Calculations on TiAl₃ (I4/mmm) with r²SCAN yield an electron phonon coupling lambda of 0.14, a three lowest branches share of lambda of 8 %, a superconducting temperature of 0.00 K, a superconducting temperature anisotropic of 0.00 K, a Sommerfeld coefficient with phonon enhancement of 3.2 mJ/(K² mol of formula units) and a states of both spins at Fermi level of 0.30 per eV per atom.

Calculations on Rh₂GeAs (Pmc2₁) with r²SCAN yield an electron phonon coupling lambda of 0.24, a three lowest branches share of lambda of 40 %, a superconducting temperature of 0.00 K, a superconducting temperature anisotropic of 0.00 K, a Sommerfeld coefficient with phonon enhancement of 1.9 mJ/(K² mol of formula units) and a states of both spins at Fermi level of 0.16 per eV per atom.

With r²SCAN, we obtain for NiCu₃ (Cmmm) an electron phonon coupling lambda of 0.09, a three lowest branches share of lambda of 32 %, a superconducting temperature of 0.00 K, a superconducting temperature anisotropic of 0.00 K, a Sommerfeld coefficient with phonon enhancement of 4.7 mJ/(K² mol of formula units) and a states of both spins at Fermi level of 0.46 per eV per atom.

Calculations on ZrSiTe (P4/nmm) with PBEsol+SOC yield an electron phonon coupling lambda of 0.09, a three lowest branches share of lambda of 25 %, a superconducting temperature of 0.00 K, a superconducting temperature anisotropic of 0.00 K, a Sommerfeld coefficient with phonon enhancement of 0.71 mJ/(K² mol of formula units) and a states of both spins at Fermi level of 0.09 per eV per atom.

Calculations on TmIrSn (P6̄2m) with r²SCAN yield an electron phonon coupling lambda of 0.61, a three lowest branches share of lambda of 37 %, a superconducting temperature without 4f moments of 1.5 K, a superconducting temperature anisotropic without 4f moments of 2.7 K, a superconducting temperature by McMillan's formula without 4f moments of 1.8 K and a superconducting temperature by Allen and Dynes formula without 4f moments of 1.8 K.

With r²SCAN, we obtain for LaCoAl4 (Pmma) an electron phonon coupling lambda of 0.19, a three lowest branches share of lambda of 27 %, a superconducting temperature of 0.00 K, a superconducting temperature anisotropic of 0.00 K, a Sommerfeld coefficient with phonon enhancement of 3.0 mJ/(K² mol of formula units) and a states of both spins at Fermi level of 0.18 per eV per atom.

With r²SCAN, we obtain for PrNiGe3 (Cmmm) an electron phonon coupling lambda of 0.43, a three lowest branches share of lambda of 25 %, a superconducting temperature without 4f moments of 0.42 K, a superconducting temperature anisotropic without 4f moments of 0.75 K, a superconducting temperature by McMillan's formula without 4f moments of 0.47 K and a superconducting temperature by Allen and Dynes formula without 4f moments of 0.48 K.

Calculations on CsCl-type CaPd with r²SCAN yield an electron phonon coupling lambda of 0.14, a three lowest branches share of lambda of 70 %, a superconducting temperature of 0.00 K, a superconducting temperature anisotropic of 0.00 K, a Sommerfeld coefficient with phonon enhancement of 1.8 mJ/(K² mol of formula units) and a states of both spins at Fermi level of 0.33 per eV per atom.

Calculations on Ni2Ge (Pnma) with r²SCAN yield an electron phonon coupling lambda of 0.33, a three lowest branches share of lambda of 30 %, a superconducting temperature of 0.00 K, a superconducting temperature anisotropic of 0.00 K, a Sommerfeld coefficient with phonon enhancement of 5.3 mJ/(K² mol of formula units) and a states of both spins at Fermi level of 0.57 per eV per atom.

Calculations on BiPtSe (P2₁3) with PBEsol+SOC yield an electron phonon coupling lambda of 0.52, a three lowest branches share of lambda of 15 %, a superconducting temperature of 0.93 K, a superconducting temperature anisotropic of 1.0 K, a superconducting temperature by McMillan's formula of 1.1 K and a superconducting temperature by Allen and Dynes formula of 1.1 K. In the lab, BiPtSe (pyrite type) shows a superconducting temperature of 1.45 K.

With PBEsol+SOC, we obtain for Y₃HfN₄ (Cmmm) an electron phonon coupling lambda of 0.32, a three lowest branches share of lambda of 12 %, a superconducting temperature of 0.00 K, a superconducting temperature anisotropic of 0.16 K, a Sommerfeld coefficient with phonon enhancement of 3.7 mJ/(K² mol of formula units) and a states of both spins at Fermi level of 0.15 per eV per atom.

With r²SCAN, we obtain for NdAu₂In (Fm3̄m) an electron phonon coupling lambda of 1.07, a three lowest branches share of lambda of 75 %, a superconducting temperature without 4f moments of 2.4 K, a superconducting temperature anisotropic without 4f moments of 2.5 K, a superconducting temperature by McMillan's formula without 4f moments of 2.6 K and a superconducting temperature by Allen and Dynes formula without 4f moments of 2.8 K.

Calculations on TmCu2Ge2 (I4/mmm) with r²SCAN yield an electron phonon coupling lambda of 0.25, a three lowest branches share of lambda of 39 %, a superconducting temperature without 4f moments of 0.00 K, a superconducting temperature anisotropic without 4f moments of 0.00 K, a Sommerfeld coefficient with phonon enhancement of 2.8 mJ/(K² mol of formula units) and a states of both spins at Fermi level of 0.19 per eV per atom.

Calculations on ScRuRhIn (Pmmm) with r²SCAN yield an electron phonon coupling lambda of 0.16, a three lowest branches share of lambda of 46 %, a superconducting temperature of 0.00 K, a superconducting temperature anisotropic of 0.00 K, a Sommerfeld coefficient with phonon enhancement of 4.9 mJ/(K² mol of formula units) and a states of both spins at Fermi level of 0.44 per eV per atom.

Calculations on Ca₂Zn₆Ge₃ (P6̄2m) with r²SCAN yield an electron phonon coupling lambda of 0.44, a three lowest branches share of lambda of 28 %, a superconducting temperature of 0.42 K, a superconducting temperature anisotropic of 0.43 K, a superconducting temperature by McMillan's formula of 0.49 K and a superconducting temperature by Allen and Dynes formula of 0.49 K.

With r²SCAN, we obtain for Co₂PdTe₄ (Fd3̄m) an electron phonon coupling lambda of 0.34, a three lowest branches share of lambda of 23 %, a superconducting temperature of 0.00 K, a superconducting temperature anisotropic of 0.00 K, a Sommerfeld coefficient with phonon enhancement of 8.6 mJ/(K² mol of formula units) and a states of both spins at Fermi level of 0.39 per eV per atom.

With r²SCAN, we obtain for NdNiP (P6₃/mmc) an electron phonon coupling lambda of 0.42, a three lowest branches share of lambda of 17 %, a superconducting temperature without 4f moments of 0.40 K, a superconducting temperature anisotropic without 4f moments of 0.55 K, a superconducting temperature by McMillan's formula without 4f moments of 0.48 K and a superconducting temperature by Allen and Dynes formula without 4f moments of 0.48 K.

Calculations on HfTi₇N₈ (Fm3̄m) with PBEsol+SOC yield an electron phonon coupling lambda of 0.71, a three lowest branches share of lambda of 5 %, a superconducting temperature of 9.9 K, a superconducting temperature anisotropic of 10 K, a superconducting temperature by McMillan's formula of 11 K and a superconducting temperature by Allen and Dynes formula of 11 K.

With r²SCAN, we obtain for ScGe (I4₁/amd) an electron phonon coupling lambda of 0.42, a three lowest branches share of lambda of 21 %, a superconducting temperature of 0.50 K, a superconducting temperature anisotropic of 0.77 K, a superconducting temperature by McMillan's formula of 0.58 K and a superconducting temperature by Allen and Dynes formula of 0.59 K.

With r²SCAN, we obtain for ScPdZn (Cmcm) an electron phonon coupling lambda of 0.35, a three lowest branches share of lambda of 23 %, a superconducting temperature of 0.00 K, a superconducting temperature anisotropic of 0.15 K, a Sommerfeld coefficient with phonon enhancement of 4.9 mJ/(K² mol of formula units) and a states of both spins at Fermi level of 0.51 per eV per atom.

With r²SCAN, we obtain for Ca₄In₂N (I4₁/amd) an electron phonon coupling lambda of 0.23, a three lowest branches share of lambda of 16 %, a superconducting temperature of 0.00 K, a superconducting temperature anisotropic of 0.00 K, a Sommerfeld coefficient with phonon enhancement of 6.3 mJ/(K² mol of formula units) and a states of both spins at Fermi level of 0.31 per eV per atom.

Calculations on PrRh₃B₂ (P6/mmm) with r²SCAN yield an electron phonon coupling lambda of 0.83, a three lowest branches share of lambda of 42 %, a superconducting temperature without 4f moments of 6.5 K, a superconducting temperature anisotropic without 4f moments of 8.0 K, a superconducting temperature by McMillan's formula without 4f moments of 7.1 K and a superconducting temperature by Allen and Dynes formula without 4f moments of 7.4 K.

With r²SCAN, we obtain for BaAl₄ (I4/mmm) an electron phonon coupling lambda of 0.31, a three lowest branches share of lambda of 31 %, a superconducting temperature of 0.00 K, a superconducting temperature anisotropic of 0.00 K, a Sommerfeld coefficient with phonon enhancement of 3.7 mJ/(K² mol of formula units) and a states of both spins at Fermi level of 0.24 per eV per atom.

Calculations on VSiAs (P4/nmm) with r²SCAN yield an electron phonon coupling lambda of 0.10, a three lowest branches share of lambda of 17 %, a superconducting temperature of 0.00 K, a superconducting temperature anisotropic of 0.00 K, a Sommerfeld coefficient with phonon enhancement of 1.2 mJ/(K² mol of formula units) and a states of both spins at Fermi level of 0.16 per eV per atom.

With r²SCAN, we obtain for Zr3TiN4 (R-3m) an electron phonon coupling lambda of 0.83, a three lowest branches share of lambda of 26 %, a superconducting temperature of 13 K, a superconducting temperature anisotropic of 13 K, a superconducting temperature by McMillan's formula of 14 K and a superconducting temperature by Allen and Dynes formula of 15 K.

Calculations on Sc₅MgZn₆ (Immm) with r²SCAN yield an electron phonon coupling lambda of 0.33, a three lowest branches share of lambda of 21 %, a superconducting temperature of 0.00 K, a superconducting temperature anisotropic of 0.00 K, a Sommerfeld coefficient with phonon enhancement of 22 mJ/(K² mol of formula units) and a states of both spins at Fermi level of 0.59 per eV per atom.

With r²SCAN, we obtain for V2CP MAX phase (P63/mmc) an electron phonon coupling lambda of 0.35, a three lowest branches share of lambda of 21 %, a superconducting temperature of 0.20 K, a superconducting temperature anisotropic of 0.25 K, a superconducting temperature by McMillan's formula of 0.22 K and a superconducting temperature by Allen and Dynes formula of 0.23 K.

Calculations on PtTe (R-3m) with r²SCAN yield an electron phonon coupling lambda of 0.42, a three lowest branches share of lambda of 56 %, a superconducting temperature of 0.22 K, a superconducting temperature anisotropic of 0.24 K, a superconducting temperature by McMillan's formula of 0.27 K and a superconducting temperature by Allen and Dynes formula of 0.27 K. When it is measured, the superconducting temperature is 0.57 K (by resistivity, susceptibility and heat capacity, on single crystals).

Calculations on famatinite Cu₃SbS₄ with PBEsol+SOC yield an electron phonon coupling lambda of 0.25, a three lowest branches share of lambda of 18 %, a superconducting temperature of 0.00 K, a superconducting temperature anisotropic of 0.00 K, a Sommerfeld coefficient with phonon enhancement of 5.8 mJ/(K² mol of formula units) and a states of both spins at Fermi level of 0.24 per eV per atom.

With PBEsol+SOC, we obtain for CuAgAu₂ (P4/mmm) an electron phonon coupling lambda of 0.18, a three lowest branches share of lambda of 45 %, a superconducting temperature of 0.00 K, a superconducting temperature anisotropic of 0.00 K, a Sommerfeld coefficient with phonon enhancement of 3.3 mJ/(K² mol of formula units) and a states of both spins at Fermi level of 0.30 per eV per atom.

With r²SCAN, we obtain for Nd₃Ga (Pm3̄m) an electron phonon coupling lambda of 1.97, a three lowest branches share of lambda of 43 %, a superconducting temperature without 4f moments of 12 K, a superconducting temperature anisotropic without 4f moments of 12 K, a superconducting temperature by McMillan's formula without 4f moments of 10 K and a superconducting temperature by Allen and Dynes formula without 4f moments of 12 K.

Calculations on HfMoAs (P6̄2m) with r²SCAN yield an electron phonon coupling lambda of 0.36, a three lowest branches share of lambda of 17 %, a superconducting temperature of 0.11 K, a superconducting temperature anisotropic of 0.21 K, a superconducting temperature by McMillan's formula of 0.13 K and a superconducting temperature by Allen and Dynes formula of 0.13 K.